Calculated properties

the CuAu3(111) surface (space group Pm-3m, No. 221) (slab thickness = 6.9 Å) was studied in PBEsol (remark: doubtful), where its density of states within about 0.2 eV of the Fermi level equals 0.412 states/eV per atom.
Within LDA, a tin-on-bismuth substitution (SnBi) (site 1 of 3) in tsumoite (BiTe) (1 out of 18) (remark: doubtful: it includes the strain energy of another functional's geometry) is found to have a substitution energy of 0.02 eV.
the ordered Ga0.5Al0.5P(110) surface (space group I-42d, No. 122) (slab thickness = 3.9 Å) was studied in r²SCAN+D3(BJ), where its electron affinity equals 3.69 eV.
A neutral Zr-on-Nb antisite in ZrNbO4 (space group P-4m2) (24-atom cell, from the pure elements) was studied in r²SCAN, where its formation energy equals -3.62 eV.
Experiment gives MgSiO3 (R-3) a highest zone-centre phonon of 802 cm⁻¹ (powder, 293 K, Raman spectroscopy). Within SevenNet-l3i5+D3(BJ) (machine-learned potential), LiNbO3-type MgSiO3 (remark: without LO-TO splitting) is found to have a highest zone-center phonon frequency of 809 cm⁻¹.
the NiCu(11-20) surface (space group P-6m2, No. 187) (slab thickness = 6.2 Å) was studied in PBE, where its net magnetic moment equals 0.23 μB per atom.
Within LDA, ScAlO3 (space group R3c) (remark: doubtful: it includes the strain energy of another functional's geometry) is found to have a formation energy of -3.62 eV per atom.
As measured, In (I4/mmm) has a mean surface energy of 0.63 J/m² (generally measured just below the melting point). Within revPBE+D3(BJ), the In(10-10) surface (space group P6_3/mmc, No. 194) (slab thickness = 8.7 Å) is found to have a surface energy of 0.65 J/m².